Q: What does rigid-ion Morse (force field) give for MgZnO2 (space group P-4m2)?
A: The maximum zone-centre vibrational frequency of the computational cell is 621.7 cm^-1 and the mixing enthalpy with respect to F-43m ZnO and F-43m MgO is -0.207 meV per atom.

Task: estimate the r2SCAN result for a sheet of Janus PtSSe (space group P3m1) (3 layers) (remark: doubtful).
Answer: electron affinity 4.5 eV

Task: estimate the PBEsol result for the Fe2SeTe (11-20) surface (space group P-6m2) (5.8 Å film).
Answer: electron work function 4.7 eV

Q: What does PBE give for the zinc-blende gallium monoarsenide (110) surface (4.1 Å film)?
A: The calculated smallest direct gap is 1.728 eV.
When bulk GaAs (cubic, F-43m) is measured, the band gap is 1.42 eV (direct).

Task: estimate the PW91 result for ZrVCoSi2 (space group I-4m2).
Answer: electronic density of states near the Fermi level (within about 0.4 eV) 0.813 states/eV per atom, spin polarization ratio near the Fermi energy 15.58 % and largest atomic spin magnetic moment 0.893 Bohr magnetons

Q: What does PBEsol give for the Ge3Si (10-11) surface (space group R-3m) (6.8 Å film, hydrogen-capped)?
A: The calculated smallest direct gap is 1.198 eV.

Q: What does PBE+D3(BJ) give for a S-for-Se substitution (next to 3 Mo) in TiMoSe4 (space group P-6m2) (1 in 16)?
A: The a is 3.346 Å, the c-axis lattice parameter is 12.47 Å, the average nearest-neighbor distance at the 3-coordinate dopant site is 2.416 Å and the relative change in volume per atom is -0.681 %.

Task: estimate the PBE+D3(BJ) result for Sb substituting for Te in WMoS3Te (space group P3m1) (1 in 4) (remark: doubtful: the moment doesn't fit the electron count, so bands are partly filled on this k-mesh).
Answer: calculated largest spacing between adjacent energy levels near the Fermi level 0.441 eV and calculated HOMO-LUMO gap 0.000 eV

Task: estimate the PBE result for Ti4PdPtNi2Si4 (space group Pm).
Answer: electronic density of states near the Fermi level (within about 0.4 eV) 0.508 states/eV per atom and mixing enthalpy with respect to Pmc21 Ti2PtNiSi2 and Pmc21 Ti2PdNiSi2 -0.054 meV per atom

Q: What does MACE-MPA-0 (machine-learned potential) give for the (11-20) surface of CuZnO2 (space group P3m1) (8.0 Å film)?
A: The γ_surf is 0.7 J/m².

Task: estimate the PBEsol result for Na substituting for Ca in 6R-CaSi2 (space group R-3m) (1 in 8).
Answer: electronic density of states near the Fermi level (within about 0.4 eV) 0.175 states/eV per atom

Q: What does PBEsol give for CuAl7 (space group C2/m)?
A: The electronic density of states near the Fermi level (within about 0.4 eV) is 0.376 states/eV per atom.

Q: What does optB86b-vdW give for a sheet of WMoS3Se (space group Pm) (2 layers) (remark: doubtful)?
A: The electron affinity is 4.8 eV.

Q: What does PET-MAD-S 1.6 (machine-learned potential) give for a neutral Zr-on-Hf antisite in HfZr3Nb2N6 (space group P-6m2) (48-atom cell, from the pure elements)?
A: The defect formation enthalpy ΔHf is -0.1 eV.

Task: estimate the vdW-DF result for a neutral C vacancy (site 2 of 2) in Ta2TiC3 (space group Immm) (30-atom cell).
Answer: electronic density of states near the Fermi level (within about 0.4 eV) 0.310 states/eV per atom

Task: estimate the PBEsol result for a (010) slab of aluminum orthotantalate (AlTaO4) (space group C2/c) (10.0 Å film).
Answer: γ_surf 1.8 J/m²

Q: What does SCAN give for the (111) surface of L12 Pd3Sn (space group Pm-3m) (9.2 Å film)?
A: The electron work function is 4.8 eV.

Task: estimate the HSE06@PBE result for the rutile hafnium(IV) oxide (001) surface (9.6 Å film).
Answer: valence band maximum below the vacuum level 7.3 eV

Q: What does r2SCAN+rVV10 give for a two-dimensional (2D) nanosheet of Hf4ZrS10 (space group C2/m) (1 layer)?
A: The electron affinity is 5.2 eV.

Q: What does r2SCAN give for the TiMo (010) surface (space group Cmmm) (4.6 Å film)?
A: The electron work function is 4.7 eV.

Task: estimate the LDA result for a two-dimensional (2D) nanosheet of Ge2SSe (space group P21/m) (2 layers).
Answer: calculated smallest direct gap 0.940 eV
Experimentally, bulk Ge2SSe (alloy, Pnma) has a smallest direct gap of 1.38 eV (polarised absorption and photoreflectance).

Q: What does PBE+D3(BJ) give for a two-dimensional (2D) nanosheet of PbMnCl2I2 (space group P2/m) (2 layers)?
A: The cleavage energy Ecl is 0.2 J/m².

Task: estimate the PBEsol result for an As-for-Sn substitution in RuSn2 (space group I4/mcm) (6.25% As).
Answer: a 6.308 Å, c-axis lattice parameter 5.710 Å, average nearest-neighbor distance at the 15-coordinate dopant site 3.172 Å and relative change in volume per atom -1.154 %

Q: What does rev-vdW-DF2 give for CoCrS2Br2 (space group Pmm2)?
A: The largest atomic spin magnetic moment is 2.763 Bohr magnetons.

Task: estimate the PBE result for the PtSn4 (001) surface (space group Ccce) (9.8 Å film).
Answer: electron work function 4.3 eV
Measurements on PtSn4 (orthorhombic PtSn4, Ccce) find a work function of 4.7 eV (film, (010) face, photoemission secondary electron cut-off).

Q: What does PBEsol give for ZrGe2O6 (space group C222)?
A: The volume per atom is 19 Å^3/atom.

Task: estimate the r2SCAN+D3(BJ) result for a two-dimensional (2D) nanosheet of cadmium dichloride (CdCl2) (space group R-3m) (2 layers).
Answer: cleavage energy Ecl 0.2 J/m²

Q: What does MS2 give for Mn2CuAuIn8 (space group P422) (remark: not the ground state; doubtful: it includes the strain energy of another functional's geometry)?
A: The E_f is 0.0 eV/atom.

Q: What does MACE-MPA-0 (machine-learned potential) give for a Br-for-Se substitution in a sheet of gallium monoselenide (GaSe) (1 in 18)?
A: The energy of substitution is 0.2 eV.

Q: What does BLYP+D3(BJ) give for the SrCaH4 (010) surface (space group Pmc21) (20.8 Å film)?
A: The electron affinity is 0.4 eV.

Q: What does LDA give for ZrSnS2Se2 (space group P3m1)?
A: The calculated largest spacing between adjacent energy levels near the Fermi level is 0.441 eV and the calculated HOMO-LUMO gap is 0.441 eV.

Q: What does HSE06@PBE give for the (001) surface of HfGeO4 (space group I41/a) (5.3 Å film)?
A: The calculated smallest direct gap is 5.266 eV.